DFT results

When Mn2IrPd (C2/m, #12) is calculated with DFT-PBEsol, the lattice constant a is 8.588 Å, the lattice constant b is 2.761 Å, the lattice constant c is 4.613 Å, the density is 12.64 g/cm³, the mean distance to the nearest neighbour is 2.603 Å and the β of the conventional cell is 101.0 °.

When ZrPCl (P-4m2, #115) (at 0.5 GPa) is calculated with DFT-PBEsol, the change in volume is -0.578 %.

When wurtzite AlAs (P63mc) is calculated with DFT (LDA) (remark: without LO-TO splitting), the top optical phonon is 363 cm-1. Experimentally, AlAs (zinc blende, F-43m) has a highest zone-centre phonon of 363 cm⁻¹ (Raman).

We ran rSCAN on KSr2AsI2 (P-6m2) and found that its hole mass (harmonic mean over directions) is 0.988 m_e.

When AlSiGeTaO8 (I-4m2, #119) (+1% equibiaxial strain in (001)) is calculated with GLLB-SC, the hole mass (harmonic mean over directions) is 1.555 m_e.

When Ta3VC4 (Pmmm, #47) is calculated with vdW-DF-cx, the energy of formation is -0.63 eV/atom.

We ran PET-OMat-S (machine-learned potential) on Ca2Ag3Ga3 (Pm, #6) (+1.5% equibiaxial strain in (010)) and found that its energy relative to the unstrained cell is 2.043 meV/atom and its mean in-plane stress, positive in tension is 1.009 GPa.

We ran GFN1-xTB (tight binding) on B2NP (P3m1, #156) (under uniaxial strain of -0.5% in the [1-100] direction) and found that its lowest optical phonon at the zone centre (negative if imaginary) is 267.0 cm⁻¹.

We ran DFT (LDA) on MgZnO2 (C2/m) (-1.2% uniaxial strain along [100]) (remark: doubtful) and found that its hole mass (harmonic mean over directions) is 0.936 m_e.

We ran DFT (r2SCAN) on a two-dimensional (2D) nanosheet of CrTe2 (remark: not the ground state) and found that its work function is 5.43 eV.

When In2Ga2N3As (P3m1, #156) (at 4 GPa) is calculated with PBE+D3(BJ), the volume is 15.4 Å³/atom.

We ran HSE06@PBE on Sn5MgO6 (Pm, #6) and found that its computed smallest direct gap is 2.498 eV.

We ran DFT-PBEsol on Tl3AsSe3 (R3m) and found that its volume is 27.8 Å³/atom. Experimentally, Tl3AsSe3 (R3m) has a volume of 28.50 Å³/atom (diffraction).

We ran DFT-PBEsol on HfZrNbN3 (Imm2) (+2% uniaxial strain along [100]) and found that its density of states within about 0.2 eV of the Fermi level is 0.315 states/eV per atom, its energy relative to the unstrained cell is 5.024 meV/atom and its uniaxial stress, positive in tension is 7.437 GPa.

When a two-dimensional (2D) nanosheet of WReS4 (uniaxial strain of -1% in the sheet plane, transverse to the shortest primitive vector) is calculated with DFT (r2SCAN), the work function is 4.38 eV.

We ran PBE0@PBE on CdSnS2 (R3m, #160) (under uniaxial strain of -0.75% in the [1-100] direction) and found that its computed smallest direct gap is 1.077 eV.